Simulation summary

Q: What does evGW@r2SCAN give for tetragonal B$_{7}$NP$_{6}$ (space group I$\bar{4}$m2)?
A: The calculated bandgap is 1.5 eV.

When unstrained GdScO3 (Pnma) is measured, the volume is 12.47 Å³/atom (diffraction).
Q: What does rigid-ion Morse (force field) give for GdScO3 (space group Pnma) (-3% uniaxial strain along [001])?
A: The mean atomic volume is 13 A^3/atom.

Task: estimate the DFT-r2SCAN result for orthorhombic SrIn$_{2}$O$_{4}$ (space group Pnma) (+2.4% axial strain in the [001] direction) (remark: without LO-TO splitting).
Answer: highest-frequency Γ mode without LO–TO splitting 578 cm⁻¹

Q: What does MACE-MPA-0 (machine-learned potential) give for monoclinic ordered Pb$_{2}$CdSe$_{0.5}$S$_{1.5}$Te (space group Cm)?
A: The polycrystalline transverse sound velocity is 1.451 km/s and the Debye temperature from elastic wave velocities is 159.6 K.